Computed values

compound & space group & system & method & remark & result & expt. \\
\hline
hexagonal Ag₂O & - & neutral Ag vacancy (VAg), supercell of 27 atoms & LDA & - & density of states within about 0.4 eV of the Fermi level 0.583 states/eV per atom & - \\
Al₃NiCoIr & P4mm & - & PBEsol & - & elastic constant C13 161.3 GPa; elastic constant C33 266.5 GPa; elastic constant C44 135.2 GPa; largest spin moment on one atom 0.469 μB; Poisson's ratio (Hill average) 0.281 & - \\
Sb2S3 & R-3m & sheet, 3 layers & PBE+D3 & - & calculated band gap 0.4 eV & bulk Sb2S3 (orthorhombic stibnite, Pnma): band gap = 1.7 eV (single crystal, optical absorption) \\
ZnCdO₂ & Cmmm & - & r2SCAN & - & formation energy -1.4 eV/atom & - \\
GeGaSbTe4 & R3m & sheet, 1 layer & rVV10 & - & mean distance to the nearest neighbour 2.904 Å; height between the outermost atoms 11.14 Å; lattice constant a 4.147 Å & - \\
ScLuSi₂O₇ & C2 & N on the O site (NO) (site 3 of 4), site fraction 1/21 & r²SCAN+rVV10 & doubtful: it includes the strain energy of another functional's geometry & substitution energy 5.2 eV & - \\
Al4P2AsSb & R3m & (11-20) surface, 10.1 Å film & PBE & - & ionization potential 5.0 eV & - \\
CdHgS2 & P3m1 & (11-20) surface, 8.4 Å film & PBE+D3(BJ) & - & surface energy 0.4 J/m2 & - \\